Simulation summary

Within HSE06, BaSr3Pd2Ag6Ga8 [Fmm2] is found to have an E_f of -0.4 eV/atom.
Within PET-OMat-S (machine-learned potential), CrRu5Al4 [P4/mmm] is found to have an E_f of -0.5 eV/atom.
Mn8Co [I4/mmm] was studied in r²SCAN (remark: not the ground state; doubtful), where its E_f equals 0.5 eV/atom.
Within LAK, Sc5RuAu4 [P4/mmm] (remark: doubtful: it includes the strain energy of another functional's geometry) is found to have an E_f of -0.8 eV/atom.
Ir4Pt4CuNi5 [P-1] was studied in PBEsol, where its E_f equals 0.0 eV/atom.
Sr2Cu [C2/m] was studied in PBEsol, where its E_f equals 0.0 eV/atom.
Within r²SCAN+D3(BJ), GaAlSe3 [C2/m] is found to have an E_f of -0.7 eV/atom.
Within r²SCAN+rVV10, W2Co3Ni3 [R32] (remark: doubtful: it includes the strain energy of another functional's geometry) is found to have an E_f of 0.1 eV/atom.
bixbyite In2O3 [Ia-3] was studied in HSE06, where its E_f equals -1.6 eV/atom. As measured, it has a formation enthalpy of -925.8 kJ/mol, or -1.919 eV/atom (298 K, Kubaschewski thermochemical tables).
Al3AsSb2 [I-4m2] was studied in PBEsol, where its E_f equals -0.2 eV/atom.
LaScO2S [Cmcm] was studied in SevenNet-0 (machine-learned potential), where its E_f equals -3.0 eV/atom.
Within PBEsol, Y2NiN2 [I4/mmm] is found to have an E_f of -1.4 eV/atom.
Within MACE-MPA-0 (machine-learned potential), Cs3KTa3BiO12 [R-3m] is found to have an E_f of -2.2 eV/atom.
Cu7In6 [R-3m] was studied in r²SCAN+D3(BJ)-ATM, where its E_f equals 0.0 eV/atom.
Within LDA, Cd2ZnO3 [Imm2] (remark: doubtful: it includes the strain energy of another functional's geometry) is found to have an E_f of -1.3 eV/atom.
Cs2SrZn2S4 [C2/m] was studied in HSE06 (remark: doubtful: it includes the strain energy of another functional's geometry), where its E_f equals -1.4 eV/atom.
Hf2Pt2AlSb [I-42d] was studied in r²SCAN, where its E_f equals -1.1 eV/atom.
InGa4AlN6 [P3] was studied in PET-MAD-S 1.6 (machine-learned potential), where its E_f equals -0.7 eV/atom.
Within r²SCAN, Re6Fe6Al3Ga [Fmm2] is found to have an E_f of 0.0 eV/atom.
Within rMS-RPBEl, K3NbO2S2 [Fmm2] is found to have an E_f of -1.7 eV/atom.
Within SevenNet-0 (machine-learned potential), HfRhNiSn [F-43m] is found to have an E_f of -0.6 eV/atom.
Within HSE06, SrCO3 [Ama2] is found to have an E_f of -2.3 eV/atom. Experimentally, SrCO3 (Pnma) has a formation enthalpy of -1220.1 kJ/mol (298 K).
Within rVV10, Ta2W3S8Se2 [Cm] is found to have an E_f of -0.9 eV/atom.
NaPdTl2F6 [I4/mmm] was studied in r²SCAN, where its E_f equals -2.0 eV/atom.